Simulation summary

1. Co4Pd3Fe2 (C2/m): DFT-PBEsol ρ 10.08 g/cm3, average nearest-neighbour interatomic distance 2.484 Å, length of lattice vector a 10.92 Å, b 3.617 Å, c 5.832 Å, conventional unit cell angle β 107.5 deg
2. ZnGeIn2O5 (P3m1): DFT-HSE06 (remark: doubtful: it includes the strain energy of another functional's geometry) formation energy from the elements -1.2 eV atom⁻¹
3. CuGeF4 (C2/c): r2SCAN0 net magnetic moment μ 0.2 μB/atom
4. Mo3VSe8 (Pmm2): DFT-HSE06 (remark: doubtful: it includes the strain energy of another functional's geometry) formation energy from the elements -0.7 eV atom⁻¹
5. GdAu2Si2 (P4/nmm): DFT-HSE06 cell volume per atom 19 Å³/atom; vs lab value: GdAu2Si2 (I4/mmm): volume 18.30 Å³/atom (diffraction)
6. NiCoPd3Al (P-6m2): LDA+SOC net magnetic moment μ 0.4 μB/atom
7. GaAl3P3Bi (R3m): DFT (LDA) formation energy from the elements -0.3 eV atom⁻¹
8. Sc2Zr3Co2 (C2/m), at 4.5 GPa: DFT-PBEsol electronic density of states near the Fermi level (within about 0.2 eV) 1.083 states/eV per atom
9. Ga5N2P2As (Imm2), -2% uniaxial deformation along [010]: DFT-PBEsol (remark: doubtful: the gap is so narrow that the bands may be inverted) average electron effective mass 0.06 mₑ
10. AgCuHgSnSe4 (Aem2): DFT-HSE06 (remark: doubtful: it includes the strain energy of another functional's geometry) relative energy vs. I-4 ordering 65.92 meV/atom
11. K2RuF6 (P-3m1): SevenNet-l3i5 (machine-learned potential) formation energy from the elements -2.4 eV atom⁻¹
12. Ca2BiInS5 (Cmc2_1), under an applied pressure of 2 GPa: CHGNet 0.3.0 (machine-learned potential) cell volume per atom 23 Å³/atom
13. Ta4ZnSnC2 (P-6m2): PET-OMat-S (machine-learned potential) cell volume per atom 15 Å³/atom
14. Ti2Ru2CoCuAl2 (I-4): r2SCAN+rVV10 formation energy from the elements -0.6 eV atom⁻¹
15. Au4Zn2Al (I4/mmm), biaxially strained by +2.4% in the (001) plane, cell otherwise fixed: DFT-r2SCAN average nearest-neighbour interatomic distance 2.733 Å, shortest bond length from Zn to its first coordination sphere 2.733 Å, longest center-to-vertex distance in the Zn coordination polyhedron 2.733 Å
16. ZnSn2Se3 (I4/mmm): DFT-r2SCAN electronic density of states near the Fermi level (within about 0.2 eV) 0.103 states/eV per atom
17. Sc2Se3 (Immm): DFT-PBEsol formation energy from the elements -1.2 eV atom⁻¹
18. ScFeO3 (P4mm): r2SCAN+rVV10 (remark: doubtful) hole effective mass (harmonic mean over directions) 3.145 mₑ
19. pyrochlore Lu2V2O7: DFT-PBEsol net magnetic moment μ 0.2 μB/atom; vs lab value: net moment 0.176 μB/atom (at 5 K, by magnetisation measurements, on a polycrystal)
20. CoPd2Ni9 (P4/mmm): MACE-MPA-0 (machine-learned potential) cell volume per atom 12 Å³/atom
21. GeSb4S7 (P-3m1): PET-OMAD-S (machine-learned potential) (remark: doubtful: it includes the strain energy of another functional's geometry) formation energy from the elements -0.3 eV atom⁻¹
22. MoMnFeAl (F-43m): r2SCAN+SOC electronic density of states near the Fermi level (within about 0.2 eV) 0.269 states/eV per atom
23. S8O (Pca2_1): r2SCAN+D3(BJ) length of lattice vector a 13.17 Å, b 7.995 Å, c 7.912 Å, ρ 2.173 g/cm3, average nearest-neighbour interatomic distance 1.892 Å, shortest bond length from S to its first coordination sphere 1.478 Å; vs lab value: a = 13.197, b = 7.973, c = 8.096 Å (diffraction, on the paper's own axes), density 2.13 g/cm³
24. Ca3LuNP2 (Immm): DFT-r2SCAN cell volume per atom 22 Å³/atom
25. CdHgZn2Te4 (Pmm2), Pm order with 62% unlike pairs: MACE-MPA-0+D3(BJ) (machine-learned potential) cell volume per atom 32 Å³/atom
26. CaMn2O3 (Cmmm): MACE-MPA-0 (machine-learned potential) (remark: without LO-TO splitting) top zone-centre optical mode 507 cm⁻¹
27. C7H6N4Te (P-1): HSE06+D3 computed bandgap energy 2.5 eV
28. TiSn3S7Se (R3m): PET-MAD-S 1.6 (machine-learned potential) lowest zone-center optical phonon frequency (negative if imaginary) 58.31 cm⁻¹
29. In2SnS (Pmn21): PET-OMAD-S (machine-learned potential) (remark: without LO-TO splitting) top zone-centre optical mode 249 cm⁻¹
30. C18H10Te2 (P21/c): r2SCAN+D4 cell volume per atom 12 Å³/atom
31. Mn2Fe3Al4 (P-3m1): mBEEF (remark: doubtful: the cells may be in different spin or electronic states, so their differences needn't come from the stated change) net magnetic moment μ 1.3 μB/atom
32. FeS (P-6m2): DFT-PBEsol (remark: not the ground state) cell volume per atom 13 Å³/atom; vs lab value: FeS (P-62c): volume 15.10 Å³/atom (diffraction)